DFT results

MoCrB2 (space group Amm2, #38); HISS; near-Fermi-level density of states (DOS, window half-width ≈ 0.2 eV): 0.336 states/eV per atom; mean Fermi velocity ⟨v_F⟩: 6.182 10⁵ m/s
CdHg4SSeTe3 (space group Cm, #8); r²SCAN+D3(BJ)-ATM; computed VBM–CBM gap: 0.00 eV
RbFeSe2 (space group I-4m2, #119); SevenNet-0 (machine-learned potential) (remark: not the ground state); bulk modulus: 25 GPa
CdAlInO4 (space group Imma, #74); PBEsol; cell volume per atom: 12.1 Å3/atom
CdSiP2 chalcopyrite, (001) biaxial strain, ε = -0.5%; PBEsol; computed smallest valence-to-conduction band gap at the same k-point: 1.298 eV; vs measured: unstrained CdSiP2 (chalcopyrite, I-42d): smallest direct gap = 2.75 eV (300 K, A, B, C transitions unresolved, electroreflectance)
ScCoNi2B2 (space group Cccm, #66); r²SCAN; average distance between Ni and its 4 nearest neighbours: 2.064 angstrom
Ga5N2As3 (space group Imm2, #44); r²SCAN; enthalpy of formation: -0.31 eV atom⁻¹
Sn4HgSeTe4 (space group R3m); r²SCAN (remark: without LO-TO splitting); ω_max(Γ): 136 cm^-1
K2Pt3Te4 (space group Fmmm, #69); HSE06; cell volume per atom: 31.5 Å3/atom
CsCuSe (space group Cmcm); AM05 (remark: doubtful: it relaxed to a cell whose proportions differ from the given one's by over 8%); direction-averaged hole mass m_h (harmonic mean): 0.945 m0
In2BiSbS6 (space group Pmn2_1, #31), (100) biaxial strain, ε = -0.75%; PBEsol (remark: without LO-TO splitting); ω_max(Γ): 315 cm^-1
InGaSSe2 (space group Cc, #9); HSE06; enthalpy of formation: -0.69 eV atom⁻¹
InGaO3 (space group R32, #155); HISS; computed smallest valence-to-conduction band gap at the same k-point: 4.563 eV; vs measured: InGaO3 (β-Ga2O3 type, C2/m): band gap = 3.3 eV (approximate)
Cd3Se2Te (space group P3m1), +1.5% biaxial strain in the (0001) plane; SevenNet-0 (machine-learned potential) (remark: without LO-TO splitting); ω_max(Γ): 169 cm^-1
NaIn2I3 (space group Immm), -1.5% biaxial strain in the (010) plane; SCAN+rVV10; computed VBM–CBM gap: 1.62 eV
SrOBr (space group C2/m), at 1.5 GPa; r²SCAN+D3(BJ) (remark: without LO-TO splitting); ω_max(Γ): 834 cm^-1
Hf2ZrN (space group Cmmm, #65); OFR2; cell volume per atom: 17.3 Å3/atom
ScNb3Zr2 (space group P-62m, #189); MS-B86bl; near-Fermi-level density of states (DOS, window half-width ≈ 0.2 eV): 1.224 states/eV per atom
KSrCO3F (space group P-6m2, #187), (0001) biaxial strain, ε = -1%; PBEsol (remark: without LO-TO splitting); ω_max(Γ): 1436 cm^-1
MgTe (space group R-3m, #166), under uniaxial strain of -2% in the [11-20] direction; r²SCAN+D3(BJ); cell volume per atom: 32.6 Å3/atom; vs measured: unstrained MgTe (P63mc): volume = 33.00 Å³/atom (diffraction)
AcCuSO6 (space group P312, #149); r²SCANh; computed VBM–CBM gap: 2.02 eV
VRuNiAu (space group Pmmm, #47); r²SCAN (remark: doubtful); enthalpy of formation: -0.06 eV atom⁻¹
TiAl3-type VPd3, (001) biaxial strain, ε = +1%; AM05+SOC; near-Fermi-level density of states (DOS, window half-width ≈ 0.2 eV): 0.874 states/eV per atom; largest local spin magnetic moment μ_spin: 0.454 μ_B; highest atom-resolved orbital moment m_L in absolute value: 0.008 μ_B
BaCaAg2Sn2 (space group Imm2, #44), (100) biaxial strain, ε = -2.25%; PBEsol (remark: without LO-TO splitting); ω_max(Γ): 164 cm^-1